First-principles data

## hexagonal Gd2O3 (P-3m1), Ti substituting for Gd, 1 in 12
r2SCAN results
theoretical widest gap near the Fermi level: 3.793 eV
theoretical gap between filled and empty levels: 0.000 eV
lab value: undoped Gd2O3 (Ia-3): band gap 5.2 eV

## tetragonal ordered In0.2Al0.8N (I-4, tetragonal), oxygen atom occupying a nitrogen lattice site (next to 3 Al and 1 In), sublattice concentration 1/20
r2SCAN+D3(BJ)-ATM results
theoretical widest gap near the Fermi level: 2.970 eV
theoretical gap between filled and empty levels: 0.000 eV
lab value: In0.2Al0.8N (alloy, P63mc): band gap 4.44 eV (film, in the basal plane, 300 K, spectroscopic ellipsometry)

## tetragonal TaCoAl2 (P4/mmm, tetragonal), neutral aluminum-on-cobalt antisite defect, 32-atom simulation cell, with respect to the elemental phases
r2SCAN results
formation energy: 1.49 eV

## NaBiHf2O6 (C2/m), neutral Na-on-Hf antisite, 30-atom cell
HSE06 results
theoretical widest gap near the Fermi level: 2.017 eV
theoretical gap between filled and empty levels: 0.000 eV

## BSe, neutral boron-on-selenium antisite defect in a sheet, B-rich environment, 36 atoms per supercell
LDA results
remark: doubtful: it includes the strain energy of another functional's geometry
formation energy: 2.78 eV

## Fe6NiPtN2 (Fm-3m)
TM results
net magnetic moment: 1.64 μB per atom

## trigonal Pd2Ga2Al (P-3m1, trigonal)
PBEsol results
density of states within about 0.2 eV of the Fermi level: 0.241 states/eV per atom

## tetragonal Co2HfSi2 (I4/mmm, tetragonal), indium atom occupying a silicon lattice site, sublattice concentration 1/10
HSE06 results
density of states within about 0.4 eV of the Fermi level: 0.299 states/eV per atom

## orthorhombic Li3NbO4 (Pmn2_1, orthorhombic), neutral oxygen self-interstitial, supercell size: 32 atoms
rVV10 results
theoretical widest gap near the Fermi level: 4.152 eV
theoretical gap between filled and empty levels: 4.152 eV

## In2Ga2PAs3 (Pm), neutral F interstitial, 32-atom cell
HSE06 results
theoretical widest gap near the Fermi level: 0.844 eV
theoretical gap between filled and empty levels: 0.000 eV

## hexagonal MoNiAs (P-62m, hexagonal), phosphorus atom occupying an arsenic lattice site (3-fold site), sublattice concentration 1/9
PET-MAD-S 1.6 (machine-learned potential) results
substitution energy: -1.14 eV

## triclinic ZrReSe4 (P-1, triclinic), neutral zirconium-on-rhenium antisite defect, supercell size: 36 atoms
r2SCAN+D3(BJ) results
mean outward shift of the defect site's first shell of neighbours: 0.143 Å
largest shift of a host atom: 0.360 Å

## hexagonal Zr3PtNi2Zn3 (P-62m, hexagonal), (10-10) slab, 18.0 Å thick film
r2SCAN+rVV10 results
density of states within about 0.2 eV of the Fermi level: 0.706 states/eV per atom

## monoclinic ordered In0.125Al0.875P0.625As0.375 (Cm, monoclinic), neutral aluminum vacancy (site 7 of 7), supercell size: 32 atoms
LDA results
net spin moment of the cell: 0.998 μB

## tetragonal RuRh4Pt4 (I4/mmm, tetragonal)
r2SCAN results
lattice constant a: 8.205 Å
lattice constant c: 3.848 Å
density: 16.58 g/cm³
mean distance to the nearest neighbour: 2.667 Å
shortest distance between two atoms: 2.645 Å

## trigonal ZrMoSeTe3 (P3m1, trigonal), antimony atom occupying a tellurium lattice site (site 3 of 3), sublattice concentration 1/12
optB88-vdW results
substitution energy: 1.27 eV

## HfGeO4 (C2/c), Ta substituting for Hf, 1 in 4
PBEsol results
remark: doubtful: it relaxed to a cell whose proportions differ from the given one's by over 8%
net spin moment of the cell: 0.999 μB
largest spin moment on one atom: 0.651 μB

## RuRh2Co (P4/mmm), neutral Co vacancy, 32-atom cell
PBEsol+DMFT results
largest lasting moment of a d shell in the paramagnet: 1.136 μB
largest instantaneous moment of a d shell: 1.781 μB

## monoclinic In3PAs2 (Cm, monoclinic), neutral indium vacancy (site 5 of 6), supercell size: 36 atoms
LDA results
remark: doubtful: the moment doesn't fit the electron count, so bands are partly filled on this k-mesh
theoretical gap between filled and empty levels: 0.000 eV

## tetragonal Pb3SnS2Se2 (P4/mmm, tetragonal)
PET-OMat-S (machine-learned potential) results
lowest optical phonon at the zone centre (negative if imaginary): -80.92 cm⁻¹

## RuIr2Co (P4/mmm), (110) surface, 7.5 Å film
optPBE-vdW results
density of states within about 0.2 eV of the Fermi level: 1.299 states/eV per atom
spin polarisation near the Fermi level: -14.01 %
largest spin moment on one atom: 1.364 μB

## Ca3Ni2Sn4 (C2/m), (010) surface, 6.8 Å film
MACE-MPA-0 (machine-learned potential) results
remark: doubtful: the cell's symmetry or starting geometry may have kept it from a lower structure
surface energy: 0.75 J/m²

## tetragonal InAu7Ge2 (I4/mmm, tetragonal), (100) slab, 6.5 Å thick film
HSE06 results
remark: doubtful: it includes the strain energy of another functional's geometry
surface energy: 0.66 J/m²

## MgTl2SiTe4 (I-42m), (100) surface, 16.7 Å film
HISS results
ionization potential: 6.12 eV